Computed values

palladium diantimonide (Pnnm, No. 58) by DFT (LDA) -> density of states within about 0.2 eV of the Fermi energy 0.391 states/eV per atom
AuLaSrS₃ (Cmcm, No. 63) by DFT-PBEsol -> electron effective mass m* 0.26 m₀
Pb2GaNbO6 (I4/m) by DFT-r2SCAN -> calculated band-gap energy 3.10 eV
Ti₂Si (I4/mcm, No. 140) by DFT-r2SCAN -> D_calc 4.443 g/cc, avg. NN distance rNN 2.573 Å, unit-cell parameter a 6.134 Å, c-axis length 4.920 Å, smallest separation between any titanium atom and another atom 2.629 Å
Mo₃TiZr₂N₆ (P312, No. 149) by DFT-PBEsol -> ΔHf -1.09 eV per atom
Pd₃TiSc₂ (P2/m, No. 10) by DFT-PBEsol -> density of states within about 0.4 eV of the Fermi energy 0.998 states/eV per atom
Ta₅Sc (Cmmm, No. 65) by DFT (LDA) -> density of states within about 0.2 eV of the Fermi energy 1.496 states/eV per atom
GaNi₂Hf (Fm-3m, No. 225) by DFT (LDA) -> calculated band-gap energy 0.00 eV
InAl3Sb2As2 (Cm), -0.8% biaxial strain in the (010) plane by DFT-r2SCAN -> elastic strain energy 1.371 meV atom⁻¹, average in-plane normal stress (+ tensile, − compressive) -1.011 GPa
Zn₅Ni₄Ir (P4/mmm, No. 123) by TM (remark: doubtful: it includes the strain energy of another functional's geometry) -> ΔHf -0.25 eV per atom
KLiZnSe2 (I-4m2) by PET-OMat-S (machine-learned potential) -> K0 28 GPa
FeRuSrGe₂ (F222, No. 22) by BEEF-vdW -> net magnetization 0.38 μ_B/atom
YNbO4 (P2/c) by HSE06+BSE -> Eb (lowest direct exciton) 1.083 eV, lowest bright exciton energy 4.776 eV, n_BSE(589 nm) 2.240
WTa₂N₃ (P-62c, No. 190) by HSE03+SOC -> calculated band-gap energy 0.00 eV
Cs2TlCl3 (Immm) by DFT-HSE06 -> K0 14 GPa
TaAgTlKSe₄ (I222, No. 23) by DFT-PBEsol -> ΔHf -0.64 eV per atom
chalcopyrite magnesium germanium arsenide by PET-OMat-S+D3(BJ) (machine-learned potential) -> ΔHf -0.21 eV per atom
Li₃H₃As₂ (Pm, No. 6) by DFT (LDA) (remark: doubtful: it includes the strain energy of another functional's geometry) -> ΔHf -0.32 eV per atom
Zn2Si2Bi3Sb (C2) by DFT-PBEsol (remark: without LO-TO splitting) -> maximum zone-center phonon frequency (no LO-TO splitting) 311 cm-1
Al₂BAs₃ (I-4m2, No. 119), -1.5% isotropic strain within the (001) plane by LDA+SOC -> calculated band-gap energy 0.63 eV
Bi₂MgO₆ (P4₂/mnm, No. 136), +0.5% isotropic strain within the (001) plane by r2SCAN+SOC (remark: doubtful: the gap is so narrow that the bands may be crossed or inverted) -> calculated band-gap energy 0.13 eV; vs experiment: unstrained Bi2MgO6 (P42/mnm): optical gap 1.61 eV (diffuse reflectance)
Ag2CS3 (P21/m) by r2SCAN+D3(BJ) (remark: without LO-TO splitting) -> maximum zone-center phonon frequency (no LO-TO splitting) 931 cm-1
boron tribromide (P6₃/m, No. 176), pressurized to 1 GPa by PET-OMAD-S+D3(BJ) (machine-learned potential) -> mean atomic volume 25.4 Å³/atom; vs experiment: BBr3 (P63/m) at ambient pressure: volume 30.65 Å³/atom (diffraction)
TaCu₃Se₃Te (R3m, No. 160) by PET-OMAD-S+D3(BJ) (machine-learned potential) (remark: without LO-TO splitting) -> maximum zone-center phonon frequency (no LO-TO splitting) 274 cm-1
AlGa₅As₄N₂ (P3m1, No. 156) by DFT-PBEsol -> Debye temperature ΘD from the average sound velocity 328.2 K
Al₂ScN₃ (Immm, No. 71) by mTASK -> calculated minimum direct energy gap 3.537 eV
ordered MgS₀.₅Te₀.₅ (R3m, No. 160), +1.5% isotropic strain within the (0001) plane by LAK -> elastic strain energy 3.537 meV atom⁻¹, average in-plane normal stress (+ tensile, − compressive) 1.282 GPa
Rb₂CsPF₆ (R3, No. 146) by DFT-PBEsol -> ΔHf -2.49 eV per atom
In2NSb (P3m1) by DFT-PBEsol (remark: doubtful) -> density of states within about 0.4 eV of the Fermi energy 0.382 states/eV per atom
dehydroxylated pyrophyllite (Al₂Si₄O₁₁), uniaxial strain ∥ [010]: +1.5%, transverse dimensions constant by HSE06+D3(BJ) -> calculated minimum direct energy gap 6.144 eV, elastic strain energy 1.818 meV atom⁻¹, uniaxial normal stress (compression negative) 3.079 GPa
CrB-type vanadium monoboride, -1.6% uniaxial strain parallel to [010] by DFT-HSE06 (remark: without LO-TO splitting) -> maximum zone-center phonon frequency (no LO-TO splitting) 792 cm-1
Zn₂Hg₂MgTe₅ (Imm2, No. 44) by DFT (LDA) -> electron effective mass m* 0.05 m₀